First-principles data

According to MACE-MPA-0+D3(BJ) (machine-learned potential), Au3AlO6 (space group P-1) has a lowest zone-centre optic mode frequency (negative when imaginary) of 99.58 1/cm.
According to AM05, Pt5Fe (space group P4/mmm) (parallel (FM) spin order) has a density of states within about 0.4 eV of the Fermi energy of 1.216 states/eV per atom, a spin polarization near EF of -0.01 % and a largest on-site spin moment of 2.848 μ_B.
At the MS2 level, In4C2SSe (space group I-4) shows a mh* (harmonic average over directions) of 0.153 mₑ.
According to GW (G₀W₀@r2SCAN), Mg2KAlTe4 (space group I-42m) has a computed band gap of 3.25 eV.
At the HSE06 hybrid DFT level, ZrKCs2OF5 (space group I4mm) shows a C33 of 58.79 GPa, a C44 of 14.53 GPa, a ν (Hill average) of 0.279, an isotropic aggregate VP of 3.641 km s⁻¹, an isotropic aggregate VS of 2.015 km s⁻¹ and a θD from the mean sound velocity of 243.9 K.
According to HSE06 hybrid DFT, Sn3InNi2 (space group P42/mcm) has a density of states within about 0.4 eV of the Fermi energy of 0.275 states/eV per atom.
According to HSE06 hybrid DFT, Nb2ZrSi2C5 (space group P3m1) (30% unlike-species pairs, P3m1 ordering) (remark: doubtful: it includes the strain energy of another functional's geometry) has an E_rel (reference: P3m1 ordering, 20% unlike pairs) of 22.16 meV/atom.
At the GGA-PBEsol level, Zn3Cd3S2Se4 (space group Pm) ((001) plane strained biaxially by -0.8%) shows an average volume per atom of 23.8 Å^3/atom.
At the r2SCAN+D3(BJ) level, C12H8N2Te4 (space group P-1) (+1% biaxial strain in the (001) plane) shows a computed band gap of 0.00 eV.
At the GGA-PBEsol level, zirconium monotelluride (space group P-6m2) (remark: doubtful) shows a ⟨vF⟩ of 2.636 10⁵ m/s.
According to GGA-PBEsol, Cu5Sn (space group Cmmm) (on the lattice of Ni5Sn) has a density of states within about 0.2 eV of the Fermi energy of 0.275 states/eV per atom.
According to r2SCAN meta-GGA, Bi2AgF8 (space group C2/m) has an a of 14.65 angstrom, a b of 3.647 angstrom, a c-axis length of 5.805 angstrom, a mass density of 7.649 g/cc, a ⟨dNN⟩ of 2.306 angstrom and a β (conventional cell) of 108.5 degrees.
At the r2SCAN meta-GGA level, Re6V5Si (space group Cmmm) (at the lattice parameters of V5Mn6Si) shows a computed band gap of 0.00 eV.
At the r2SCAN+D3(BJ) level, molybdenum hexafluoride (space group Im-3m) (at p = 6 GPa) shows an average volume per atom of 14.6 Å^3/atom. Measurements on MoF6 (Pnma) at ambient pressure find a volume of 14.84 Å³/atom (diffraction).
At the DD-r2SCANH level, ordered GaSe0.625S0.375 (space group P3m1) (at p = 2 GPa) shows a computed band gap of 2.05 eV.
At the r2SCAN meta-GGA level, Nb2MnIn (space group P4/mmm) (-0.5% biaxial strain in the (001) plane) shows an a of 2.940 angstrom, a c-axis length of 7.813 angstrom, a mass density of 8.742 g/cc, a ⟨dNN⟩ of 2.688 angstrom, a distance from indium to the closest atom in its first coordination shell of 2.940 angstrom and a maximum first-shell bond length around indium of 3.128 angstrom.